Computed values

DFT-r2SCAN run on Ga2Al3BAs6 (Cm), biaxial ε∥ = -1.2%, (010) plane finished: a = 20.07 Å, lattice parameter b = 3.936 Å, unit-cell edge length c = 6.720 Å, mass per unit volume = 4.510 g/cm^3, mean NN distance = 2.317 Å, smallest first-neighbour distance of arsenic = 2.099 Å
DFT-r2SCAN run on Ta2NbMo3 (P4/mmm) finished: a = 3.216 Å, unit-cell edge length c = 9.674 Å, mass per unit volume = 12.32 g/cm^3, mean NN distance = 2.786 Å
rev-vdW-DF2 run on CrPTe3 (C2/m), biaxial ε∥ = -2%, (001) plane finished: a = 6.726 Å, lattice parameter b = 11.49 Å, unit-cell edge length c = 7.185 Å, mass per unit volume = 5.867 g/cm^3, mean NN distance = 2.553 Å, smallest first-neighbour distance of chromium = 2.698 Å
DFT-PBEsol run on NaLuAg2Cl6 (R3), pressurized to 6 GPa finished: a = 6.416 Å, unit-cell edge length c = 17.81 Å, mass per unit volume = 4.916 g/cm^3, mean NN distance = 2.537 Å, average Lu-site bond length (6 nearest neighbors) = 2.532 Å
HSE06+D3 run on C3H5NTe2 (P-1), pressurized to 2 GPa finished: a = 5.522 Å, lattice parameter b = 6.893 Å, unit-cell edge length c = 8.044 Å, mass per unit volume = 3.545 g/cm^3, mean NN distance = 1.275 Å, smallest first-neighbour distance of carbon = 1.086 Å
DFT-r2SCAN run on Ga5Al3As8 (Cm) finished: a = 27.25 Å, lattice parameter b = 4.000 Å, unit-cell edge length c = 6.922 Å, mass per unit volume = 4.683 g/cm^3, mean NN distance = 2.452 Å, lattice angle β of the conventional cell = 104.7 degrees
DFT-r2SCAN run on TlSe-type InGaSe2, uniaxially strained by +2.4% along [110] finished: a = 8.182 Å, unit-cell edge length c = 6.313 Å, mass per unit volume = 5.385 g/cm^3, mean NN distance = 2.613 Å, smallest first-neighbour distance of indium = 3.157 Å, maximum distance from In to its first-shell neighbors = 3.482 Å; vs experiment: unstrained InGaSe2 (I4/mcm): a = 8.051, c = 6.317 Å (X-ray diffraction)
DFT-r2SCAN run on SrAg4Zn (P-6m2) finished: a = 5.764 Å, unit-cell edge length c = 4.397 Å, mass per unit volume = 7.671 g/cm^3, mean NN distance = 2.843 Å, smallest first-neighbour distance of zinc = 2.739 Å, maximum distance from Zn to its first-shell neighbors = 2.739 Å